First-principles data

Mg2FeMoO6 (space group P1) by r²SCAN+U -> mass density 4.62 g/cm^3
HgZn2Cl6 (space group C2/m) by r²SCAN+rVV10 -> mean atomic volume 22.9 A^3/atom
Ti2Tc (space group I4/mmm) by r²SCAN -> largest local moment 0.48 μB, saturation magnetization 0.30 T, absolute value of the spin polarization at E_F 11 %, ferromagnetic stabilization energy relative to the lowest competing magnetic order 19 meV per magnetic atom
CaRuSi (space group P4/nmm) by r²SCAN -> mass density 4.68 g/cm^3, energy above the lowest-energy combination of other phases -66 meV atom⁻¹, electronic DOS g(E_F) 0.32 per eV per atom
KNaSO4 (space group P-3m1) by HSE06 -> net spin moment 0.00 μ_B/atom
TlOCl (space group Pmmn) by r²SCAN -> layer exfoliation energy 3.2 meV Å⁻², depth of the freestanding layer's conduction band minimum below the vacuum level 6.43 eV
Ti2O3F2 (space group Cmmm) by r²SCAN+rVV10 -> net spin moment 0.00 μ_B/atom
LiNbNi2As2 (space group R3m) by r²SCAN -> net spin moment 0.00 μ_B/atom
Cs3AuF6 (space group I4/m) by r²SCAN+rVV10 -> calculated band gap 1.74 eV
Tl3TaS4 (space group I-43m) by HSEsol -> mean atomic volume 27.8 A^3/atom; vs measured: volume = 28.20 Å³/atom (diffraction)
LuCu2 (space group Imma) by PBE -> calculated band gap 0.00 eV; vs measured: band gap = 0 eV (a metal, no gap)
Fe2InO4 (space group P1) by r²SCAN+U -> mean atomic volume 12.1 A^3/atom
Ag3PO4 (space group C2) by r²SCAN -> mean atomic volume 13.6 A^3/atom; vs measured: Ag3PO4 (P-43n): volume = 13.68 Å³/atom (diffraction)
DyIr3Sn2 (space group P6/mmm) by a learned potential, on a structure that the potential relaxed and DFT didn't -> MLIP-relaxed volume (no DFT relaxation) 19.13 A^3/atom, ΔE_f with both energy and relaxation from an ML potential instead of DFT -0.415 eV atom⁻¹, energy relative to competing phases from a machine-learning potential, on a geometry optimized with the potential but not with DFT 199 meV atom⁻¹
Sc4Ir7Ge6 (space group Im-3m) by r²SCAN -> E_f -0.93 eV atom⁻¹
ReBeB (space group Pnma) by PBE -> mean atomic volume 9.2 A^3/atom